{"compound": "LiMgVO4", "space_group": "Cmcm", "method": "revPBE+D3", "atomic volume [Å^3/atom]": 10.7, "experiment": "volume = 10.80 Å³/atom (293 K, diffraction)"}
{"compound": "potassium disilicate", "space_group": "Cc, #9", "method": "BEEF-vdW, with its ensemble's spread", "formation enthalpy [eV per atom]": -2.54, "experiment": "formation enthalpy = -2508.7 kJ/mol (monoclinic, 298 K)"}
{"compound": "cobalt phosphorus trisulfide", "space_group": "C2/m, #12", "method": "LDA", "Co spin moment [μ_B]": 0.00, "experiment": "ordered moment = 3.5 μB (monoclinic layered, single crystal, for Co, 10 K, single-crystal neutron diffraction)"}
{"compound": "Bi2Ge3O9", "space_group": "P6_3/m, #176", "method": "PBE0", "bulk modulus B [GPa]": 39}